Calculated properties

With DD-r2SCANH, we obtain for MgO (P42/mnm) (-1.5% uniaxial strain along [110]) a theoretical minimum direct band gap of 7.033 eV. In experiments on unstrained MgO (magnesia, Fm-3m), the band gap is 7.8 eV.

With hybrid DFT (HSE06), we obtain for As4Ga3In (Pmm2, #25) (ε_biax = -0.5% in the (010) plane) a theoretical minimum direct band gap of 0.917 eV, a strain energy per atom of 0.552 meV per atom and an average in-plane stress (σxx + σyy)/2 (tensile > 0) of -0.736 GPa. Experimentally, In0.25Ga0.75As (alloy, F-43m) has a band gap of 1.18 eV (film, strained on GaAs, optical measurement).

With AM05, we obtain for AgAlS2 (R-3m, #166) a theoretical minimum direct band gap of 2.260 eV. In the lab, AgAlS2 (chalcopyrite, I-42d) shows a band gap of 3.13 eV.

Calculations on GaBrCl2 (P1) with N12-SX yield a theoretical minimum direct band gap of 4.458 eV.

Calculations on CsAgMgTe2 (I-4m2) (+3% uniaxial strain along [100], other dimensions held) with PBEsol+D3(BJ)-ATM yield a theoretical minimum direct band gap of 1.666 eV.

Calculations on HgSe2Te3Zn4 (R3m, #160) (+2.4% axial strain along [11-20] at fixed cross-section) with GW (G0W0 from r2SCAN) yield a theoretical minimum direct band gap of 0.596 eV.

Calculations on AlAsO8SbY (I-4m2, #119) (lattice parameters set to YScSbAsO8 values) with HISS yield a theoretical minimum direct band gap of 4.226 eV.

With HSE12s, we obtain for HfSi2C3 (P3m1) a theoretical minimum direct band gap of 1.764 eV.

With LDA (VWN), we obtain for GeN8Si5 (F-43m, #216) (external pressure of 6 GPa) a theoretical minimum direct band gap of 3.548 eV.

Calculations on Pb3S2Se4Sn3 (C2, #5) with TPSSh (remark: doubtful: the run may have ended in a false, metastable or unconverged electronic or spin state) yield a theoretical minimum direct band gap of 0.160 eV.

With hybrid DFT (HSE06), we obtain for GeRb (P-62m, #189) a theoretical minimum direct band gap of 1.682 eV.

Calculations on AsMg2N3 (Cmc21, #36) (lattice parameters set to Mg2SbN3 values) with evGW@r2SCAN yield a theoretical minimum direct band gap of 4.244 eV.

Calculations on InN6ScW2 (Pm, #6) (ε_biax = -2% in the (100) plane) with hybrid DFT (HSE06) yield a theoretical minimum direct band gap of 2.591 eV, a strain energy per atom of 8.263 meV per atom and an average in-plane stress (σxx + σyy)/2 (tensile > 0) of -4.689 GPa.

Calculations on In4Ga3P3As4 (R3m) (+3% uniaxial strain along [0001], other dimensions held) with PBE0 yield a theoretical minimum direct band gap of 1.031 eV, a strain energy per atom of 9.439 meV per atom and an axial stress under uniaxial loading (tensile positive) of 3.976 GPa.

With HISS, we obtain for GeSi3 (P2/m, #10) (ε_biax = -1% in the (010) plane) a theoretical minimum direct band gap of 0.964 eV, a strain energy per atom of 3.055 meV per atom and an average in-plane stress (σxx + σyy)/2 (tensile > 0) of -2.423 GPa.

With hybrid DFT (HSE06), we obtain for chalcopyrite LiInTe2 (I-42d) (+1.6% biaxial strain in the (110) plane) a theoretical minimum direct band gap of 2.181 eV. Measurements on unstrained LiInTe2 (tetragonal, I-42d) find a band gap of 1.5 eV (direct).

Calculations on delafossite CuAlO2 (R-3m) (-1% biaxial strain in the (11-20) plane) with DFT (PBEsol) yield a theoretical minimum direct band gap of 2.540 eV.

With DD-r2SCANH, we obtain for Al2Ga3LuP6 (P3m1, #156) a theoretical minimum direct band gap of 2.354 eV.

Calculations on AlGaN2 (Pmmn, #59) (shear strain of +4.5% between the [010] and [001] directions) with TASK yield a theoretical minimum direct band gap of 3.561 eV.

Calculations on AlBiS3 (P21/m, #11) with hybrid DFT (HSE06) yield a theoretical minimum direct band gap of 2.173 eV and a harmonic mean of the directional hole effective masses of 0.481 mₑ.

Calculations on CaGeMg (P4/nmm, #129) with hybrid DFT (HSE06) yield a theoretical minimum direct band gap of 0.555 eV, a Voigt–Reuss–Hill shear modulus of 38.54 GPa, a Young's modulus (Voigt–Reuss–Hill average) of 91.44 GPa, a C11 of 110.9 GPa, a C12 of 6.87 GPa and a C13 of 27.96 GPa.

With DFT (PBEsol), we obtain for O5Ta2 (Cmmm, #65) (ε_biax = +2.4% in the (100) plane) a theoretical minimum direct band gap of 2.671 eV. In the lab, unstrained O5Ta2 (Amm2) shows a band gap of 4.0 eV (powder, diffuse reflectance).

Calculations on Zr2Pt2GaAs (I-42d) with HISS yield a theoretical minimum direct band gap of 1.546 eV.

Calculations on Cd2ScBiO6 (R3) with PBE0+SOC yield a theoretical minimum direct band gap of 3.507 eV, a Voigt–Reuss–Hill shear modulus of 70.21 GPa, a Young's modulus (Voigt–Reuss–Hill average) of 183.3 GPa, a C11 of 282.5 GPa, a C12 of 136.8 GPa and a C13 of 103.0 GPa.

Calculations on BiSeBr (P21/m) (+2.25% shear strain between [010] and [100]) with B3LYP yield a theoretical minimum direct band gap of 2.674 eV. When BiSeBr (Pnma) is measured, the smallest direct gap is 1.54 eV (film, room-temperature photoluminescence peak).

Calculations on Sc6GaN7 (Immm) with hybrid DFT (HSE06) yield a theoretical minimum direct band gap of 1.525 eV.

Calculations on GaLiO2 (I41/amd, #141) with BLYP yield a theoretical minimum direct band gap of 2.887 eV. When GaLiO2 (Pna21) is measured, the band gap is 5.2 eV.

Calculations on C3Ga4 (R-3m, #166) with DFT-LDA yield a theoretical minimum direct band gap of 1.233 eV.

With DSH, we obtain for AuBiS2 (R-3m, #166) (ε_biax = -0.75% in the (0001) plane) a theoretical minimum direct band gap of 2.681 eV.

Calculations on GaO3Sc (R3c, #161) with GW (G0W0 from r2SCAN) yield a theoretical minimum direct band gap of 6.014 eV.

Calculations on As2Ca3 (P-3m1, #164) with DFT (PBEsol) yield a theoretical minimum direct band gap of 1.205 eV.

With HSE03, we obtain for F6HgSi (R-3, #148) a theoretical minimum direct band gap of 5.271 eV.